{"compound": "MnIr2Au", "space_group": "Pmm2", "system": "on the lattice of MnCo2Au", "method": "PBE", "computed bandgap [eV]": 0.00}
{"compound": "Sc2GaAlO6", "space_group": "Cm", "system": "at 7.5 GPa", "method": "PBE", "maximum distance from Sc to its first-shell neighbors [angstrom]": 2.292, "relative volume change [%]": -5.525}
{"compound": "hexagonal W2SSe3", "space_group": "P-6m2, No. 187", "system": "P-6m2 order with 15% unlike pairs", "method": "vdW-DF-C09", "remark": "doubtful: it includes the strain energy of another functional's geometry", "relative energy vs. P3m1 ordering [meV atom⁻¹]": 1.941}
{"compound": "tetragonal potassium hydrogen difluoride", "system": "-1.5% uniaxial strain along [100]", "method": "PBE", "remark": "without LO-TO splitting", "top zone-centre optical mode [cm^-1]": 1523, "experiment": "unstrained KHF2 (I4/mcm): highest zone-centre phonon 1450 cm⁻¹ (infrared absorption between 90 and 293 K)"}
{"compound": "cubic ScHfCo2", "space_group": "Fm-3m, No. 225", "method": "LDA (VWN)", "net magnetic moment μ [μ_B/atom]": 0.00}
{"compound": "tetragonal MoPdGe", "space_group": "P4/nmm, No. 129", "method": "MACE-MPA-0 (machine-learned potential)", "E_f [eV atom⁻¹]": -0.21}
{"compound": "CuCo2BiO4", "space_group": "C2/m", "system": "at 15 GPa", "method": "PBEsol", "remark": "doubtful", "D(E) averaged from about 0.2 eV below to about 0.2 eV above EF [states/eV per atom]": 0.312}
{"compound": "tetragonal BaTiO3", "space_group": "P4mm", "method": "MACE-MPA-0 (machine-learned potential)", "atomic volume [Å³ per atom]": 13.4, "experiment": "volume 12.86 Å³/atom (diffraction)"}
{"compound": "Ag", "space_group": "Im-3m", "method": "PBE+rVV10L", "D(E) averaged from about 0.2 eV below to about 0.2 eV above EF [states/eV per atom]": 0.286, "⟨vF⟩ [10⁵ m/s]": 13.66, "C11 [GPa]": 92.51, "C12 [GPa]": 101.7, "C44 [GPa]": 59.30}
{"compound": "monoclinic YScTa2O8", "space_group": "P2, No. 3", "system": "+1.5% uniaxial strain along [100]", "method": "PBEsol", "harmonic average of the effective mass of holes over crystal directions [m0]": 1.918}
{"compound": "tetragonal GaAl2As3", "space_group": "I-4m2, No. 119", "system": "-1% biaxial strain in the (001) plane", "method": "PBE", "cell parameter a [angstrom]": 4.021, "c lattice constant [angstrom]": 17.33, "ρ_calc [g/cm³]": 4.129, "avg. NN distance rNN [angstrom]": 2.474, "shortest Al–X distance (X in the first shell) [angstrom]": 2.471, "maximum distance from Al to its first-shell neighbors [angstrom]": 2.475}
{"compound": "trigonal GaAl2N3", "space_group": "P3m1, No. 156", "system": "+3% uniaxial strain along [0001], other dimensions held", "method": "PBEsol", "remark": "doubtful", "harmonic average of the effective mass of holes over crystal directions [m0]": 0.548}